hexagonal Nb₂PN [P6₃/mmc] was studied in phonons alone in PBEsol, at 300 K, where its mean free path of electrons at 300 K equals 1.8 nm.
Within HSE, SrHSeBr [C2/m] is found to have a calculated least direct gap of 4.27 eV.
TaRuAs [F-43m] was studied in r2SCAN, of the electrons alone, at long wavelengths, where its refractive index equals 4.239 and its birefringence equals 0.000.
Within r2SCAN+U, monoclinic Li₃MoO₄ [Pc] is found to have a density of 4.08 g/cm³ and an energy above competing phases of 19 meV/atom.
tetragonal CdZnS₂ [P4̄m2] was studied in the Wannier-Mott model (on r2SCAN's masses and permittivity), where its radius of the exciton by the Wannier-Mott model equals 24.3 Å and its binding energy of the exciton by the Wannier-Mott model equals 0.054 eV.
orthorhombic Sr₂ZnSi₃ [Imm2] was studied in r²SCAN, where its net moment equals 0.0 μB per atom.
Within r²SCAN, tetragonal TaW₄SiB₂ [I4/mcm] is found to have a net moment of 0.0 μB per atom.
PbSn2O6 [Cm] was studied in r²SCAN, where its net moment equals 0.0 μB per atom.
Within QSGW, chalcopyrite CuAlSe2 [I-42d] is found to have a calculated band gap of 2.9 eV. Measurements on CuAlSe2 (I-42d) find a band gap of 2.67 eV (chalcopyrite, 298 K).
monoclinic Si₂ON₂ [C2/c] was studied in r²SCAN, where its volume equals 8 Å³ per atom. When Si2ON2 (Cmc21) is measured, the volume is 11.82 Å³/atom (diffraction).
karrooite (MgTi₂O₅) [Cmcm] was studied in r2SCAN+rVV10, where its density equals 3.68 g/cm³, its energy above competing phases equals 8 meV/atom and its cohesive energy equals 6.55 eV/atom. Measurements on MgTi2O5 (Cmcm) find a density of 3.66 g/cm³.
monoclinic LuTaO₄ [P2₁] was studied in r²SCAN, where its energy above competing phases equals 60 meV/atom.